First-principles data

HSE06 predicts that stishovite (silicon(IV) oxide) has a calculated lowest direct band-gap energy E_dir of 7.303 eV. Measurements on SiO2 (P42/mnm) find an optical gap of 8.75 eV (single crystal, 290 K, optical absorption threshold). r²SCAN predicts that ZrTaTi6Si8 (Pmm2) has a unit cell dimension a of 3.638 Å, a b of 7.624 Å, a lattice parameter c of 8.686 Å, a D_calc of 5.404 g cm⁻³ and a ⟨d_NN⟩ of 2.625 Å. PBE predicts that AgNSe3 (#161) has an E_f of 0.43 eV/atom. r2SCAN+D3(BJ) predicts that trigonal Se (P3221) (remark: doubtful: it relaxed to a cell whose proportions differ from the given one's by over 8%) has a hole eff. mass (directional harmonic avg.) of 0.382 m0. Experimentally, it has a hole mass of 1.4 m_e (trigonal, density-of-states). PBE predicts that Mg2Hg2TeSe3 (R3m) has a V/N of 31.2 Å^3/atom. r²SCAN gives CoCl2 (I-42d) (remark: not the ground state) a net magnetic moment μ of 1.00 μB/atom. HSE06@PBE gives SnZnO2 (#99) a calculated E_gap of 2.21 eV. SCAN predicts that LuY (R-3m) has a N(E) within ~0.2 eV of E_F of 1.399 states/eV per atom and a Fermi velocity averaged over the Fermi surface of 3.411 10⁵ m/s.